Cs3LiP2O7 (C2221)
functional: DFT-r2SCAN
computed energy band gap: 5.50 eV

orthorhombic BaMg₅In₇ (Imm2)
functional: DFT-r2SCAN
Fermi-level DOS projected onto Ba 5d orbitals (per eV per Ba atom): 0.46
Fermi-level DOS projected onto In 5s orbitals (per eV per In atom): 0.12
Fermi-level DOS projected onto In 5p orbitals (per eV per In atom): 0.38

Sr2LaPd2 (P4/mbm)
functional: DFT-r2SCAN
E_form: -0.52 eV atom⁻¹

cubic Ba₂CdReO₆ (Fm3̄m)
functional: DFT-r2SCAN
magnetisation μ0M: 0.080 T
expt.: Ba2CdReO6 (I4/m): saturation moment per atom = 0.021 μB (polycrystal, 2 K, magnetometry at 7 T)